{"compound": "fluorite-type SrCl2", "space_group": "Fm-3m", "measured": "band gap = 7.5 eV (Cl K and L2)", "method": "GGA-PBE", "theoretical Eg [eV]": 5.2}
{"compound": "Zn3STe2", "space_group": "Cm", "system": "+3% biaxial strain in the (010) plane", "method": "PBE0@PBE", "theoretical Eg [eV]": 1.8}
{"compound": "ZnS", "space_group": "F-43m", "system": "on the lattice of ZnSe", "measured": "unstrained ZnS (β, F-43m): band gap = 3.6 eV (0 K)", "method": "HSE06@PBE", "theoretical Eg [eV]": 2.6}
{"compound": "GaCl2", "space_group": "Pnna", "system": "+3% biaxial strain in the (001) plane", "method": "GGA-PBEsol", "theoretical Eg [eV]": 3.6}
{"compound": "corundum-type In2O3", "space_group": "R-3c", "measured": "optical gap = 3.7 eV (corundum (α))", "method": "GGA-PBE", "theoretical Eg [eV]": 1.2}
{"compound": "Al2ScBN4", "space_group": "Pm", "method": "GGA-PBE", "theoretical Eg [eV]": 3.2}
{"compound": "alpha-AlPO4", "system": "-3% uniaxial strain along [11-20]", "measured": "unstrained AlPO4 (phase not stated): optical gap = 8.1 eV", "method": "HSE06@PBE", "theoretical Eg [eV]": 7.7}
{"compound": "BaZrSi3O9", "space_group": "P-6c2", "system": "-4.5% biaxial strain in the (0001) plane, other dimensions held", "method": "GGA-PBE", "theoretical Eg [eV]": 5.3}